{"compound": "YAl2", "space_group": "P6/mmm", "system": "-1% biaxial strain in the (0001) plane", "method": "DFT-HSE06", "V/N [Å3/atom]": 20.7}
{"compound": "trigonal calcium copper selenide (CaCu₂Se₂)", "space_group": "No. 164", "method": "DFT (LDA)", "V/N [Å3/atom]": 18.3}
{"compound": "tetragonal yttrium iron aluminum carbide (YFe₂Al₂C)", "space_group": "No. 123", "method": "DFT-r2SCAN", "V/N [Å3/atom]": 13.6}
{"compound": "Rb2K2CdBi2", "space_group": "R-3m", "method": "DFT-r2SCAN", "V/N [Å3/atom]": 49.4}
{"compound": "orthorhombic tin zinc selenide (SnZn₄Se₅)", "space_group": "No. 44", "system": "+0.5% biaxial strain in the (001) plane", "method": "DFT-PBEsol", "V/N [Å3/atom]": 24.7}
{"compound": "Pb2Mn2S3Te", "space_group": "Pm", "method": "DFT-PBEsol", "remark": "not the ground state", "V/N [Å3/atom]": 27.3}
{"compound": "cubic palladium indium carbide (Pd₃InC)", "space_group": "No. 221", "method": "DFT-r2SCAN", "V/N [Å3/atom]": 14.5}
{"compound": "orthorhombic intermetallic Sc₃Ni", "space_group": "No. 71", "method": "DFT-r2SCAN", "V/N [Å3/atom]": 20.0}
{"compound": "NaCl-type yttrium arsenide", "lab value": "volume = 24.21 Å³/atom (diffraction)", "method": "DFT (LDA)", "V/N [Å3/atom]": 23.0}
{"compound": "tetragonal intermetallic Ba₅In", "space_group": "No. 123", "method": "MACE-MPA-0 (machine-learned potential)", "V/N [Å3/atom]": 54.8}
{"compound": "monoclinic Sc₆As₂PSe₃", "space_group": "No. 12", "system": "+2.4% uniaxial strain along [100]", "method": "DFT-r2SCAN", "V/N [Å3/atom]": 20.3}
{"compound": "post-perovskite MgGeO3", "space_group": "Cmcm", "system": "-2% biaxial strain in the (010) plane", "lab value": "unstrained MgGeO3 (C2/c): volume = 10.88 Å³/atom (293 K, diffraction)", "method": "rMS-RPBEl", "V/N [Å3/atom]": 9.1}
{"compound": "CaBi2ZrO6", "space_group": "R3", "system": "at 3 GPa", "method": "r2SCAN+D3(BJ)", "V/N [Å3/atom]": 14.3}
{"compound": "BaCaS2", "space_group": "R-3m", "system": "-0.8% biaxial strain in the (0001) plane", "method": "DFT-HSE06", "V/N [Å3/atom]": 27.5}
{"compound": "Au2PdInSb", "space_group": "P3m1", "method": "rVV10", "V/N [Å3/atom]": 23.2}
{"compound": "SrPbHf2O6", "space_group": "Imm2", "method": "DFT-HSE06", "V/N [Å3/atom]": 13.8}